{"formula": "SrC₂-I", "xc": "r2SCAN+D4", "volume [Å³/atom]": 18.9, "measured": "volume 19.09 Å³/atom (diffraction)"}
{"formula": "rock salt LaSb", "xc": "AM05", "volume [Å³/atom]": 33.7, "measured": "volume 33.93 Å³/atom (diffraction)"}
{"formula": "chalcopyrite ZnSiP2", "sg": "I-42d", "xc": "HSE06", "volume [Å³/atom]": 19.1}
{"formula": "Mn5Si3O12", "sg": "Ia-3d", "xc": "r2SCAN+D4", "volume [Å³/atom]": 10.2, "measured": "volume 10.40 Å³/atom (diffraction)"}
{"formula": "zircon TbVO₄", "xc": "PBE+U", "volume [Å³/atom]": 13.8, "measured": "volume 13.58 Å³/atom (diffraction)"}
{"formula": "SiI₄", "sg": "Pa3̄, no. 205", "xc": "HSE06+D3", "volume [Å³/atom]": 39.4, "measured": "volume 42.98 Å³/atom (diffraction)"}
{"formula": "Ba₂ZnWO₆ (barium zinc tungsten oxide)", "sg": "Fm3̄m, no. 225", "xc": "optB86b-vdW", "volume [Å³/atom]": 13.4, "measured": "volume 13.37 Å³/atom (diffraction)"}
{"formula": "MgCr2O4", "sg": "Cmcm", "xc": "r2SCAN+U, at 300 K with vibrations", "volume [Å³/atom]": 9.5, "measured": "MgCr2O4 (Fd-3m): volume 10.33 Å³/atom (diffraction)"}
{"formula": "A15 Zr₃Au", "sg": "Pm3̄n, no. 223", "xc": "optB86b-vdW", "volume [Å³/atom]": 20.6, "measured": "volume 20.64 Å³/atom (diffraction)"}
{"formula": "B19 TiPd", "sg": "Pmma", "xc": "LDA", "volume [Å³/atom]": 14.7, "measured": "TiPd (Pm-3m): volume 16.08 Å³/atom (diffraction)"}
{"formula": "θ-CuAl₂", "sg": "I4/mcm, no. 140", "xc": "optB86b-vdW", "volume [Å³/atom]": 14.7, "measured": "volume 14.96 Å³/atom (diffraction)"}
{"formula": "BaV₂O₅(SeO₃)", "sg": "Pnma, no. 62", "xc": "PBE0", "volume [Å³/atom]": 14.4, "measured": "volume 14.02 Å³/atom (296 K, diffraction)"}
{"formula": "defect chalcopyrite ZnGa2S4", "sg": "I-4", "xc": "BEEF-vdW", "volume [Å³/atom]": 21.9}
{"formula": "celestine (SrSO₄)", "sg": "Pnma, no. 62", "xc": "PBE0", "volume [Å³/atom]": 13.0, "measured": "volume 12.83 Å³/atom (diffraction)"}
{"formula": "YNiAl2", "sg": "Cmcm", "xc": "optB86b-vdW", "volume [Å³/atom]": 17.6}
{"formula": "wurtzite CuH", "xc": "AM05", "volume [Å³/atom]": 7.7, "measured": "volume 8.36 Å³/atom (diffraction)"}
{"formula": "body-centered cubic V", "xc": "vdW-DF3-opt2", "volume [Å³/atom]": 13.1, "measured": "volume 13.82 Å³/atom (diffraction)"}
{"formula": "LuCoC2", "sg": "Amm2", "xc": "optB86b-vdW", "volume [Å³/atom]": 11.3}
{"formula": "ZrSe₃ (zirconium selenide)", "sg": "P2₁/m, no. 11", "xc": "optB88-vdW", "volume [Å³/atom]": 24.4, "measured": "volume 23.89 Å³/atom (diffraction)"}
{"formula": "BaGd2CuO5", "sg": "Pnma", "xc": "r2SCANh", "volume [Å³/atom]": 14.1, "measured": "volume 14.16 Å³/atom (diffraction)"}
{"formula": "NaAsS₂", "sg": "P2₁/c, no. 14", "xc": "optB88-vdW", "volume [Å³/atom]": 23.2, "measured": "volume 23.13 Å³/atom (diffraction)"}
{"formula": "hexagonal La₂O₂S", "sg": "P3̄m1, no. 164", "xc": "r2SCAN+rVV10", "volume [Å³/atom]": 19.7, "measured": "volume 19.70 Å³/atom (diffraction)"}
{"formula": "CsBiGeS₄", "sg": "P2₁/c, no. 14", "xc": "HSEsol", "volume [Å³/atom]": 28.4, "measured": "volume 28.72 Å³/atom (153 K, diffraction)"}
{"formula": "fluorite TbO₂", "sg": "Fm3̄m, no. 225", "case": "4f electrons in the valence", "xc": "r2SCAN+rVV10", "volume [Å³/atom]": 12.1, "measured": "volume 11.85 Å³/atom (diffraction)"}
{"formula": "YAg", "sg": "Pm-3m", "xc": "SCAN", "volume [Å³/atom]": 23.5, "measured": "volume 23.70 Å³/atom (diffraction)"}
{"formula": "spinel HgCr₂S₄", "xc": "PBE", "volume [Å³/atom]": 19.7}
{"formula": "Er3Al5O12", "sg": "Ia-3d", "xc": "LAK", "volume [Å³/atom]": 10.8, "measured": "volume 10.72 Å³/atom (102 K, diffraction)"}
{"formula": "alpha-TeO₂", "sg": "P4₁2₁2, no. 92", "xc": "revPBE+D3", "volume [Å³/atom]": 14.7, "measured": "volume 14.66 Å³/atom (diffraction)"}
{"formula": "defect chalcopyrite HgGa2S4", "sg": "I-4", "xc": "r2SCAN+rVV10", "volume [Å³/atom]": 22.4, "measured": "volume 22.21 Å³/atom (diffraction)"}
{"formula": "double perovskite Ca₃WO₆", "xc": "PBE0", "volume [Å³/atom]": 12.8, "measured": "volume 12.91 Å³/atom (diffraction)"}
{"formula": "LaAgSb₂ (lanthanum silver antimonide)", "sg": "P4/nmm, no. 129", "xc": "revPBE", "volume [Å³/atom]": 27.5}
{"formula": "lacunar spinel GaMo₄S₈", "sg": "F4̄3m, no. 216", "xc": "PBEsol", "volume [Å³/atom]": 17.4, "measured": "volume 17.77 Å³/atom (diffraction)"}